{"formula": "L12 TiPt3", "sg": "Pm-3m", "case": "(001)-plane biaxial strain: +1.2%", "lab value": "unstrained TiPt3 (Pm-3m): volume 14.80 Å³/atom (diffraction)", "xc": "AM05", "atomic volume [Å³ per atom]": 14.9}
{"formula": "trigonal ScInAlN3", "sg": "P-3m1", "case": "P-3m1 atomic arrangement with 33% mixed pairs", "xc": "GGA-PBEsol", "atomic volume [Å³ per atom]": 10.7}
{"formula": "A15 Zr3Au", "sg": "Pm-3n", "case": "+2% biaxial strain in the (110) plane", "lab value": "unstrained Zr3Au (Pm-3n): volume 20.64 Å³/atom (diffraction)", "xc": "GGA-PBE", "atomic volume [Å³ per atom]": 21.5}
{"formula": "orthorhombic W3SeO12", "sg": "Pmm2", "xc": "r²SCAN", "atomic volume [Å³ per atom]": 13.4}
{"formula": "cubic ordered PbHf0.5Ti0.5O3", "sg": "Fm-3m", "case": "uniaxial strain ∥ [110]: +1.2%", "xc": "SevenNet-0 (machine-learned potential)", "atomic volume [Å³ per atom]": 13.5}
{"formula": "hexagonal Mo3ReS8", "sg": "P-6m2", "case": "P = 1.5 GPa", "xc": "r²SCAN+D3(BJ)", "atomic volume [Å³ per atom]": 17.3}
{"formula": "orthorhombic AgPt2ScO4", "sg": "Immm", "xc": "GGA-PBEsol", "atomic volume [Å³ per atom]": 12.0}
{"formula": "WAl3", "sg": "I4/mmm", "xc": "DFT-LDA", "atomic volume [Å³ per atom]": 14.6}
{"formula": "monoclinic ZrTa4C5", "sg": "C2/m", "case": "(001)-plane biaxial strain: -2.4%", "xc": "GGA-PBE", "atomic volume [Å³ per atom]": 11.1}
{"formula": "monoclinic Mg3Al5", "sg": "P2/m", "xc": "GGA-PBEsol", "atomic volume [Å³ per atom]": 18.2}
{"formula": "orthorhombic Hf4ZrC2N3", "sg": "Imm2", "xc": "MACE-MPA-0 (machine-learned potential)", "atomic volume [Å³ per atom]": 12.1}
{"formula": "In2TeSe", "sg": "P4/mmm", "xc": "GGA-PBEsol", "atomic volume [Å³ per atom]": 25.1}
{"formula": "tetragonal ordered CuIn0.5Ga0.5Se2", "sg": "I-4", "case": "uniaxial strain ∥ [001]: +4.5%", "xc": "GGA-PBEsol", "atomic volume [Å³ per atom]": 23.1}
{"formula": "α-silicon nitride", "case": "(0001)-plane biaxial strain: -1%", "lab value": "unstrained Si3N4 (P31c): volume 10.49 Å³/atom (diffraction)", "xc": "PET-MAD-S 1.6 (machine-learned potential)", "atomic volume [Å³ per atom]": 10.3}
{"formula": "orthorhombic ordered TaSi0.75Ge0.25", "sg": "Pmmm", "xc": "PET-OMAD-S (machine-learned potential)", "atomic volume [Å³ per atom]": 15.7}
{"formula": "WC-type molybdenum phosphide", "lab value": "volume 14.35 Å³/atom (diffraction)", "xc": "SevenNet-0 (machine-learned potential)", "atomic volume [Å³ per atom]": 14.6}
{"formula": "cubic Cr2CoGa", "sg": "Fm-3m", "xc": "GGA-PBE", "atomic volume [Å³ per atom]": 12.8}
{"formula": "orthorhombic KScSn2O6", "sg": "Pmm2", "xc": "r²SCAN", "atomic volume [Å³ per atom]": 13.6}
{"formula": "hexagonal AlBN2", "sg": "P-6m2", "xc": "MACE-MPA-0+D3(BJ) (machine-learned potential)", "atomic volume [Å³ per atom]": 11.3}
{"formula": "monoclinic HfSn2PtSe8", "sg": "C2/m", "xc": "r²SCAN", "atomic volume [Å³ per atom]": 26.0}
{"formula": "hexagonal ReSSe", "sg": "P6_3mc", "xc": "DFT-LDA", "atomic volume [Å³ per atom]": 17.5}
{"formula": "orthorhombic LiBiCr4O8", "sg": "Imm2", "xc": "SevenNet-0 (machine-learned potential)", "remark": "doubtful", "atomic volume [Å³ per atom]": 11.9}
{"formula": "orthorhombic ErTb2CoGe2", "sg": "Pnma", "xc": "GGA-PBE", "atomic volume [Å³ per atom]": 22.2}
{"formula": "tetragonal PbCaTi2O6", "sg": "P4/mmm", "xc": "DFT-LDA", "atomic volume [Å³ per atom]": 11.4}